First-principles data

We ran r2SCAN+rVV10 on K2TaNbO6 in No. 160 and found that its average volume per atom is 12.7 Å3/atom.
Experiment gives BaAg2GeS4 (I-42m) a volume of 23.36 Å³/atom (diffraction). When BaAg2GeS4 in No. 121 is calculated with DFT (r2SCAN), the average volume per atom is 23.7 Å3/atom.
We ran DFT-PBEsol on Sr5Ga5Si3H2 in No. 160 and found that its average volume per atom is 22.3 Å3/atom.
We ran DFT (r2SCAN) on Re2Al3 in No. 164 (without spin polarization) and found that its average volume per atom is 16.7 Å3/atom.